Crystal	Space group	Case	Functional	Remark	Result	experiment
Pb₄HgSSe₄	R3m, rhombohedral	-	PET-OMat-S (machine-learned potential)	doubtful: it relaxed to a cell whose proportions differ from the given one's by over 8%	formation energy per atom -0.36 eV atom⁻¹	-
Rh₂Cu₃	I4/mmm, tetragonal	-	WC	doubtful: it includes the strain energy of another functional's geometry	formation energy per atom 0.13 eV atom⁻¹	-
ZnMoN₂	P6₃/mmc, hexagonal	+1.5% (101̄0) biaxial strain	r²SCAN	-	calculated min. direct gap 1.627 eV	-
Sn₂PtS₆	P3̄1m, trigonal	-	r²SCAN+rVV10	-	ρ_calc 5.208 g/cm³; mean nearest-neighbour (NN) spacing 2.430 Å; cell length a 6.258 Å; lattice parameter c 5.874 Å; average nearest-neighbor distance around S (CN = 3) 2.509 Å	-
Hf₃STe₂Se₃	P1, triclinic	-	r²SCAN+D3(BJ)	-	volume 27.2 Å3/atom	-
NbIrSi	F4̄3m, cubic	-	LDA	-	stiffness matrix element C44 107.5 GPa; Poisson's ratio νH in the Hill approximation 0.327; polycrystalline P-wave velocity 5.781 km/s; polycrystalline shear wave velocity 2.929 km/s; Debye temperature from elastic constants 381.9 K	-
rock-salt indium monoselenide	-	+1.5% (001) biaxial strain	PET-OMAD-S (machine-learned potential)	without LO-TO splitting	top zone-centre optical mode 118 cm-1	unstrained InSe (gamma (layered), R3m): highest zone-centre phonon = 227 cm⁻¹ (Raman)
ordered NaBeAs₀.₂₅P₀.₇₅	I4mm, tetragonal	9 GPa	GW (G₀W₀@r²SCAN)	-	calculated min. direct gap 2.622 eV	-